First-principles data

We ran PBEsol+D3(BJ) on CuAgAl2S2Te2 (P1) (P1 configuration, 58% heteroatomic pairs) (remark: doubtful: it includes the strain energy of another functional's geometry) and found that its energy relative to the P1 order with 67% unlike pairs is 20.45 meV/atom.
When AgAlSnSe4 (I-4) is calculated with HSE, the calculated smallest direct gap is 2.180 eV.
We ran vdW-DF on ordered ZrNBr0.25Cl0.25I0.5 (Ama2) (remark: doubtful: it includes the strain energy of another functional's geometry) and found that its energy relative to the Fmm2 order is 0.253 meV/atom.
When BaSrPCl (R3m) is calculated with r²SCAN (remark: doubtful), the hole mass (harmonic mean over directions) is 1.045 m_e.
When GaBAs2 (R3m) is calculated with HSE, the calculated band gap is 1.0 eV.
We ran HSE03 on HgGa2Te2Se2 (P1) and found that its mean electron mass is 0.13 electron masses.
We ran r²SCAN on Cr3Ni (Pm-3n) (biaxially strained by -1% in the (001) plane) and found that its volume is 11 Å³ per atom.
We ran GGA-PBEsol on UAu2 (Cmmm) and found that its volume is 19 Å³ per atom. Experiment gives UAu2 (P-3m1) a volume of 20.30 Å³/atom (diffraction).
When Au2NiSn (R3m) (+1.8% shear strain between [1-100] and [0001]) is calculated with PBEsol+SOC, the density of states within about 0.2 eV of the Fermi level is 0.563 states/eV per atom and the mean Fermi velocity is 5.944 10⁵ m/s.
We ran HSEsol on Pt3Se2 (R32) and found that its bulk modulus is 144 GPa.
We ran r²SCAN on HfNi6Ge6 (P6/mmm) and found that its density of states within about 0.4 eV of the Fermi level is 0.550 states/eV per atom.
We ran mBEEF on Ti3Rh (Cmcm) and found that its density of states within about 0.2 eV of the Fermi level is 0.867 states/eV per atom.
We ran r²SCAN on Ag4PdCu3 (C2/m) and found that its volume is 15 Å³ per atom.
We ran GGA-PBEsol on Ca6Si2NF (Fm-3m) and found that its bulk modulus is 55 GPa.
We ran DFT-LDA on SiN2 (Pa-3) (-2.4% biaxial strain in the (001) plane) and found that its calculated smallest direct gap is 5.803 eV.
We ran PET-MAD-S 1.6 (machine-learned potential) on Mo2GaC MAX phase (P6_3/mmc) (+1.5% uniaxial strain parallel to [11-20]) and found that its volume is 13 Å³ per atom.
We ran GGA-PBEsol on ordered BaSn0.25Ge0.75O3 (P1) (biaxially strained by +2% in the (001) plane) (remark: doubtful: two programs disagree under PBEsol) and found that its energy relative to the unstrained cell is 4.002 meV/atom.
When MgLa2Te4 (R-3m) is calculated with r2SCAN+D3(BJ), the elastic constant C13 is 14.21 GPa, the elastic constant C33 is 37.77 GPa, the elastic constant C44 is 8.01 GPa and the Poisson's ratio (Hill average) is 0.297.
When ordered RuSi0.75Ge0.25 (R3) (-1.2% uniaxial strain parallel to [1-100]) is calculated with r²SCAN, the volume is 13 Å³ per atom.
When HfVSn3S10 (P3m1) is calculated with rev-vdW-DF2, the volume is 22 Å³ per atom.
When Mg2Pd6B (Fm-3m) is calculated with PET-MAD-S 1.6 (machine-learned potential), the longitudinal speed of sound in a polycrystal is 4.846 km/s, the transverse speed of sound in a polycrystal is 2.491 km/s and the elastic Debye temperature is 339.7 K.
We ran HSE on Ba3Sn2O7 (Cmmm) and found that its calculated smallest direct gap is 3.613 eV.
When MnCoNi6 (Pmm2) is calculated with MEAM (force field), the shear modulus (Hill average) is 82.92 GPa, the Young's modulus (Hill average) is 216.7 GPa, the Poisson's ratio (Hill average) is 0.307, the longitudinal speed of sound in a polycrystal is 5.862 km/s, the transverse speed of sound in a polycrystal is 3.095 km/s and the elastic Debye temperature is 460.8 K.
When Nb8CuNi3In12 (R-3m) is calculated with GGA-PBEsol, the density of states within about 0.4 eV of the Fermi level is 0.557 states/eV per atom.
When In2Ga2PSb3 (P3m1) (-2.4% biaxial strain in the (0001) plane, other dimensions held) is calculated with r2SCAN+rVV10, the calculated band gap is 0.0 eV.
When TiMoRu2 (P4/mmm) (biaxially strained by +1.6% in the (100) plane, cell otherwise fixed) is calculated with r²SCAN, the calculated band gap is 0.0 eV.
We ran GGA-PBEsol on Ca4Bi4O8IBr3 (Cm) (-0.5% biaxial strain in the (010) plane) and found that its volume is 20 Å³ per atom.
When Hg6SSe2Te3 (Pmm2) is calculated with N12, the volume is 32 Å³ per atom.
We ran r²SCAN on Ti12CO3N2 (Cmm2) (5 GPa) and found that its lattice constant a is 6.942 Å, its lattice constant b is 6.950 Å, its lattice constant c is 9.008 Å, its density is 5.062 g/cm³, its mean distance to the nearest neighbour is 2.045 Å and its shortest distance from Ti to its first shell of neighbours is 2.022 Å.
When trirutile copper(II) tantalate is calculated with r²SCAN, the lattice constant a is 4.774 Å, the lattice constant c is 9.038 Å, the density is 8.409 g/cm³ and the mean distance to the nearest neighbour is 1.989 Å.
We ran r²SCAN on Cd6S2Se3Te (Pm) (+1.6% uniaxial strain along [001]) and found that its lattice constant a is 7.451 Å, its lattice constant b is 4.315 Å, its lattice constant c is 10.77 Å, its density is 5.293 g/cm³, its mean distance to the nearest neighbour is 2.617 Å and its shortest distance from Te to its first shell of neighbours is 2.786 Å.
When YScZr6Cu4 (I4mm) is calculated with HSEsol, the density of states within about 0.4 eV of the Fermi level is 0.660 states/eV per atom.